Computed values

[DFT-PBEsol] γ-tungsten trioxide (remark: doubtful): lattice constant a = 7.619 Å, lattice constant b = 7.500 Å [measured: a = 7.297, b = 7.528, c = 7.68 Å (monoclinic, powder, P21/n setting, XRD Rietveld refinement, on the paper's own axes)]
[WC] PbMgSeTe (space group P3m1), at 4.5 GPa: volume = 30.4 Å³ per atom
[GFN1-xTB (tight binding)] CuPt-ordered InP0.5As0.5 (space group R3m, no. 160), +1% strain along [0001], no Poisson relaxation (remark: without LO-TO splitting): highest zone-center phonon frequency = 321 cm⁻¹
[LDA (VWN)] trigonal C3 Ta1 Ti1 V1 (space group P3m1, no. 156): calculated band gap = 0.00 eV
[MACE-MPA-0 (machine-learned potential)] tetragonal Nb1 O6 Sr2 Ti1 (space group I4/m, no. 87) (remark: without LO-TO splitting): highest zone-center phonon frequency = 704 cm⁻¹
[DFT-PBE] rhombohedral Al2 K2 O3 S1 (space group R-3m, no. 166): calculated smallest direct gap = 2.879 eV
[DFT (LDA)] cubic Fe3 N1 Ni1 (space group Pm-3m, no. 221): density of states at the Fermi level = 1.384 states/eV per atom, spin polarisation near the Fermi level = -43.39 %, largest spin moment on one atom = 1.768 μB
[DFT-PBE] beta′-TaRu, uniaxial strain ε = +1.2% along [100]: lattice constant c = 3.404 Å, density = 14.59 g/cm³, mean distance to the nearest neighbour = 2.759 Å, shortest distance from Ru to its first shell of neighbours = 2.759 Å, longest distance from Ru to its first shell of neighbours = 3.404 Å, mean transverse strain = -0.425 % [measured: unstrained TaRu (L1_0, P4/mmm): density 14.83 g/cm³; unstrained TaRu (P4/mmm): a = 3.155, c = 3.206 Å (diffraction)]
[DFT-PBE] tetragonal ordered Hf0.5Zr0.25Ti0.25O2 (space group I-42m, no. 121), +2% (001) biaxial strain: calculated smallest direct gap = 3.297 eV
[DFT-r2SCAN] trigonal Al1 Ga2 Sb3 (space group P3m1, no. 156), +2% biaxial strain parallel to (10-10), zero out-of-plane strain: calculated band gap = 0.33 eV
[DFT-PBEsol] Sc2InGaO6 (space group R3) (remark: doubtful): hole mass (harmonic mean over directions) = 1.445 m_e
[MACE-MPA-0 (machine-learned potential)] Lu2O3 (space group R-3c): volume = 13.6 Å³ per atom [measured: Lu2O3 (I213): volume 13.94 Å³/atom (diffraction)]
[SevenNet-l3i5 (machine-learned potential)] cubic perovskite barium zirconate, input structure in space group R3m: energy relative to the P63/mmc structure = -53.62 meV/atom
[DFT-PBE] orthorhombic ordered Zr0.5Ti0.5TaSi2 (space group Pmm2, no. 25), uniaxial strain ε = -0.75% along [010]: density of states within about 0.2 eV of the Fermi level = 0.527 states/eV per atom, energy relative to the unstrained cell = 0.357 meV/atom, uniaxial stress, positive in tension = -0.944 GPa
[DFT-r2SCAN] cubic Nb1 O3 Sr1 (space group Pm-3m, no. 221), using the SrTiO3 cell parameters: calculated band gap = 0.00 eV
[PBE+D3(BJ)] triclinic NaH4N3C3O4 (space group P-1, no. 2), +2% strain along [001], no Poisson relaxation: energy relative to the unstrained cell = 0.908 meV/atom, uniaxial stress, positive in tension = 1.893 GPa
[DFT-PBE] tetragonal In1 Nb1 O6 Pb2 (space group P4/mmm, no. 123) (remark: doubtful: it includes the strain energy of another functional's geometry): formation energy = -1.70 eV per atom
[DFT-HSE06] CdCl2, sheet, +1% uniaxial strain in its plane, at right angles to a shortest lattice vector: calculated band gap = 5.27 eV
[DFT (LDA)] rock-salt SnSe (space group Fm-3m), on the lattice of PbSe: shear modulus (Hill average) = 29.46 GPa, Young's modulus (Hill average) = 72.65 GPa, elastic constant C11 = 116.9 GPa, elastic constant C12 = 9.51 GPa, elastic constant C44 = 19.25 GPa, Poisson's ratio (Hill average) = 0.233 [measured: unstrained SnSe (α, Pnma): shear modulus 16 GPa, Young's modulus 39 GPa, Poisson's ratio 0.22]
[DFT (LDA)] NiAs-type CrSb (space group P63/mmc), at 7.5 GPa: density of states within about 0.2 eV of the Fermi level = 0.723 states/eV per atom, spin polarisation near the Fermi level = 23.58 %, largest spin moment on one atom = 2.101 μB [measured: CrSb (hexagonal, P63/mmc) at ambient pressure: ordered moment 2.7 μB (for Cr, neutron diffraction)]
[DFT-PBEsol] orthorhombic Mn2 S3 Zn1 (space group Immm, no. 71), uniaxial strain ε = +4.5% along [001] (remark: not the ground state): density of states within about 0.2 eV of the Fermi level = 0.534 states/eV per atom, spin polarisation near the Fermi level = -15.97 %, largest spin moment on one atom = 3.834 μB, energy relative to the unstrained cell = 9.845 meV/atom, uniaxial stress, positive in tension = 4.506 GPa
[PET-OMAD-S+D3(BJ) (machine-learned potential)] tetragonal calcium selenate (space group I41/a, no. 88), using the CaMoO4 cell parameters: lowest optical phonon at the zone centre (negative if imaginary) = 146.9 cm⁻¹
[revPBE] tetragonal molybdenum disilicide: density of states within about 0.2 eV of the Fermi level = 0.087 states/eV per atom, energy relative to the P6222 structure = -27.04 meV/atom
[DFT-PBE] tetragonal perovskite barium titanate: formation energy = -3.08 eV per atom [measured: formation enthalpy -1659.8 kJ/mol (298 K)]